Calculations on rubidium trisulfide (Cmc21) (biaxially strained by -1% in the (100) plane) with GLLB-SC (remark: doubtful) yield a hole mass (harmonic mean over directions) of 4.563 m_e. With LDA, we obtain for AlB5N6 (Cm) a theoretical smallest direct gap of 2.770 eV. Calculations on tetragonal CsPb2Br5 (I4/mcm) with PBE yield a theoretical band gap of 3.04 eV. In the lab, it shows an optical gap of 3.4 eV (tetragonal layered, single crystal, UV-vis absorption). Calculations on TiAl3C3 (P63/mmc) with PBEsol yield a volume of 10.9 Å³/atom. Calculations on CdHgS2 (R3m) with r²SCAN yield an electron effective mass of 0.06 m_e. With r²SCAN, we obtain for ordered Sc0.5In0.5N (P3m1) (under biaxial strain of -3% in the (0001) plane, other dimensions fixed) (remark: without LO-TO splitting) a highest zone-center phonon of 621 cm-1. With LDA, we obtain for ReMoS2Te2 (P3m1) (biaxially strained by +1% in the (0001) plane) a theoretical band gap of 0.00 eV. With PBE, we obtain for Hf2CoPd3Si4 (C222) a magnetic moment of 0.08 μB/atom. With PBEsol, we obtain for B4NP2As (Amm2) a longest distance from As to its first shell of neighbours of 2.033 Å. With SevenNet-l3i5 (machine-learned potential), we obtain for Tl3As5O9 (P31m) a bulk modulus of 4 GPa. Calculations on ordered Sc0.25In0.25Ga0.5N (Pm) with MACE-MPA-0 (machine-learned potential) yield a volume of 13.4 Å³/atom. Calculations on SnZnTe2 (R-3m) with PW91 yield a density of states within about 0.2 eV of the Fermi level of 0.320 states/eV per atom and a mean Fermi velocity of 7.743 10⁵ m/s. With PW91, we obtain for LiLaBi2 (P4/nmm) ([110] axis strained uniaxially by +0.75%) a theoretical band gap of 0.00 eV. With PBEsol, we obtain for HfNb7N8 (Pmmm) a density of states within about 0.4 eV of the Fermi level of 0.452 states/eV per atom. Calculations on ordered AlSe0.25S0.75 (P-6m2) with PBE+D3(BJ) yield a density of 2.651 g/cm³, a mean distance to the nearest neighbour of 2.348 Å, a lattice constant a of 3.592 Å and a lattice constant c of 31.73 Å. Calculations on ordered Ge0.5Si0.5O2 (P63) with r2SCANh yield a theoretical smallest direct gap of 5.950 eV. With GFN1-xTB (tight binding), we obtain for TaMo3S8 (P-6m2) (biaxially strained by -1.5% in the (0001) plane) (remark: doubtful: it relaxed to a cell whose proportions differ from the given one's by over 8%) a density of states within about 0.4 eV of the Fermi level of 0.209 states/eV per atom, an energy relative to the unstrained cell of 4.701 meV/atom and a mean in-plane stress, positive in tension of -3.024 GPa. Calculations on CdCu2O3 (P3m1) (-1.6% biaxial strain in the (0001) plane) with SevenNet-l3i5 (machine-learned potential) yield an energy relative to the unstrained cell of 3.088 meV/atom and a mean in-plane stress, positive in tension of -2.267 GPa. Calculations on a sheet of TiS2 (on the lattice of SnS2) with PBEsol yield an ionization potential of 6.33 eV. Calculations on AuAgZn2 (Fm-3m) with PBEsol (remark: without LO-TO splitting) yield a highest zone-center phonon of 156 cm-1. Calculations on rhombohedral perovskite lanthanum aluminate (biaxially strained by +3% in the (0001) plane) with r²SCAN yield a hole mass (harmonic mean over directions) of 1.068 m_e, an energy relative to the unstrained cell of 25.94 meV/atom and a mean in-plane stress, positive in tension of 12.45 GPa. Calculations on YAlSe3 (P63/mmc) with PBEsol yield a formation energy of -1.24 eV/atom. Calculations on Ta2CrN3 (P-62m) with PBEsol yield a formation energy of -1.12 eV/atom. With PBE, we obtain for Sr3Hf2NbO9 (P4/mmm) a density of 6.811 g/cm³, a mean distance to the nearest neighbour of 2.221 Å, a lattice constant a of 4.110 Å, a lattice constant c of 12.37 Å and a mean distance from the Nb site to its 6 nearest neighbours of 2.047 Å.